Q: What does PBEsol give for orthorhombic BaHfTi2O7 [Imma] (at 16 GPa)?
A: The volume per atom is 11.2 A^3/atom.

Task: estimate the r2SCAN+D3(BJ) result for orthorhombic LuYAl2O6 [Imm2].
Answer: volume per atom 9.9 A^3/atom

Q: What does PET-MAD-S 1.6 (machine-learned potential) give for orthorhombic HfSnS4 [Pmn21] (at 20 GPa)?
A: The volume per atom is 18.5 A^3/atom.

Task: estimate the GFN1-xTB (tight binding) result for orthorhombic GeSi5 [Pmma] (-0.8% uniaxial strain along [010]).
Answer: volume per atom 22.3 A^3/atom

Q: What does PBE give for Cd2SSe [P3m1] (+1.5% uniaxial strain along [0001])?
A: The volume per atom is 28.1 A^3/atom.

When RuAs2 (Pnnm) at ambient pressure is measured, the volume is 16.61 Å³/atom (diffraction).
Task: estimate the MACE-MPA-0 (machine-learned potential) result for marcasite-type RuAs2 (at 16 GPa).
Answer: volume per atom 15.8 A^3/atom

Experimentally, Zn (P63/mmc) has a volume of 15.21 Å³/atom (diffraction).
Task: estimate the PET-OMat-S (machine-learned potential) result for hcp Zn [P63/mmc].
Answer: volume per atom 15.1 A^3/atom

Task: estimate the PBE result for trigonal Sn4TaGe3 [P3m1].
Answer: volume per atom 30.4 A^3/atom

In the lab, GaPO4 (P3121) shows a volume of 12.60 Å³/atom (173 K, diffraction).
Task: estimate the MACE-MPA-0 (machine-learned potential) result for α-GaPO4.
Answer: volume per atom 13.8 A^3/atom

Q: What does PBEsol give for tetragonal PtAu [P4/mmm] (-0.5% biaxial strain in the (110) plane)?
A: The volume per atom is 15.9 A^3/atom.

Q: What does PBEsol give for tetragonal Sr2HfRuO6 [I4/m] (+2% biaxial strain in the (100) plane)?
A: The volume per atom is 13.0 A^3/atom.

Task: estimate the PET-OMat-S (machine-learned potential) result for PdAuAgPb [R-3m] (at 5 GPa).
Answer: volume per atom 18.6 A^3/atom

Task: estimate the rev-vdW-DF2 result for tetragonal PbSnO2S [P4/mmm].
Answer: volume per atom 17.2 A^3/atom

Task: estimate the MACE-MPA-0 (machine-learned potential) result for CsCl-type AlIr.
Answer: volume per atom 13.6 A^3/atom

Q: What does PET-OMat-S (machine-learned potential) give for monoclinic PtPdNi2Si4 [Pm] (-1.6% biaxial strain in the (001) plane)?
A: The volume per atom is 13.5 A^3/atom.

Task: estimate the PBE+D3(BJ) result for trigonal ordered NbS0.5Se1.5 [P3m1].
Answer: volume per atom 20.6 A^3/atom

Q: What does PBEsol give for rhombohedral ordered ZnSn0.5Ge0.5O3 [R3] (+0.8% biaxial strain in the (0001) plane)?
A: The volume per atom is 10.5 A^3/atom.

Q: What does PBE give for rhombohedral ordered Al1.5Ga0.5O3 [R32] (R32 order with 39% unlike pairs)?
A: The volume per atom is 9.1 A^3/atom.

Q: What does PET-OMat-S+D3(BJ) (machine-learned potential) give for cubic Sr3AsBi [Pm-3m] (at 1.5 GPa)?
A: The volume per atom is 37.5 A^3/atom.

Q: What does Stillinger-Weber (force field) give for tetragonal ordered Cd0.5Zn0.5Se [P-4m2] (+2% biaxial strain in the (001) plane)?
A: The volume per atom is 25.6 A^3/atom.

Q: What does PBE give for cubic CsCaBr3?
A: The volume per atom is 38.4 A^3/atom.

In the lab, TiO2 (P42/mnm) at ambient pressure shows a volume of 10.39 Å³/atom (diffraction).
Q: What does GFN1-xTB (tight binding) give for orthorhombic TiO2 [Pca21] (at 6 GPa)?
A: The volume per atom is 8.8 A^3/atom.

Task: estimate the PET-OMat-S (machine-learned potential) result for MgHg3Ge2Se8 [C2] (-0.8% biaxial strain in the (001) plane).
Answer: volume per atom 27.6 A^3/atom

Q: What does MACE-MPA-0 (machine-learned potential) give for SrCu2O2 [I41/amd] (-1.6% biaxial strain in the (001) plane)?
A: The volume per atom is 14.8 A^3/atom.